Calculated properties

Within r2SCAN, cubic Cs₃AlF₆ is found to have an atomic volume of 20 Å3/atom. Experimentally, it has a volume of 20.26 Å³/atom (diffraction). Within r2SCAN, O4 Ta1 Ti1 [P4̄m2] is found to have a net magnetic moment μ of 0.2 μ_B/atom. Al3 Ga1 Se6 [Cm] was studied in mBJ (remark: doubtful), where its directionally averaged hole effective mass (harmonic mean) equals 1.012 mₑ. Co1 Cu2 [I4/mmm] (+2% isotropic strain within the (110) plane) was studied in MACE-MPA-0 (machine-learned potential), where its total energy per atom referenced to zero strain equals 2.994 meV/atom and its average in-plane stress (tensile positive) equals 1.862 GPa. Within r2SCAN+rVV10, Sn2SSe3 [P-6m2] (on the lattice of W2SSe3) is found to have a density of states within about 0.4 eV of the Fermi energy of 0.473 states/eV per atom. B2 NiAl [Pm3̄m] (-1.6% isotropic strain within the (110) plane) was studied in EAM (force field), where its atomic volume equals 11 Å3/atom. Experimentally, unstrained NiAl (Pm-3m) has a volume of 11.96 Å³/atom (diffraction). C1 Na2 Se1 Zn2 [P4mm] (+3% strain applied along the [110] axis) was studied in PBE+D3(BJ), where its electron effective mass equals 0.12 mₑ. cubic Cs₃Sb [Fm3̄m] (under uniaxial strain of +2.4% in the [110] direction, other dimensions fixed) was studied in HSE06@PBE, where its calculated smallest valence-to-conduction band gap at the same k-point equals 1.801 eV. Experimentally, unstrained Cs3Sb (alloy, Fd-3m) has a band gap of 1.6 eV (300 K). Al1 Ga1 N2 [P3m1] was studied in PBEsol, where its atomic volume equals 11 Å3/atom. Within WC, Br1 F1 Sr1 [P4/nmm] (keeping the SrFCl lattice) is found to have a calculated smallest valence-to-conduction band gap at the same k-point of 4.797 eV. Within PET-OMAD-S (machine-learned potential), C4 Ru3 Ta1 [Cmmm] is found to have a formation enthalpy of 0.5 eV atom⁻¹. Ca5Fe2V3O14 [P1] was studied in r2SCAN, where its net magnetic moment μ equals 0.0 μ_B/atom. O6 Pb1 Sn1 Ti2 [P4mm] was studied in PBEsol, where its calculated smallest valence-to-conduction band gap at the same k-point equals 2.086 eV. Within PBE+U, Au1 Fe1 Na4 O5 [Cmcm] is found to have an atomic volume of 14 Å3/atom. Within PBE+SOC, rock-salt PbSe (remark: doubtful: the gap is so narrow that the bands may be crossed or inverted) is found to have a calculated smallest valence-to-conduction band gap at the same k-point of 0.036 eV. Measurements on it find a smallest direct gap of 0.29 eV (rocksalt, 300 K). Within PBE, Al1 Cu1 Ti2 [Pmmm] (strained +3% in shear between [001] and [100]) is found to have a density of states within about 0.2 eV of the Fermi energy of 1.017 states/eV per atom, a total energy per atom referenced to zero strain of 1.823 meV/atom and a shearing stress of 1.260 GPa.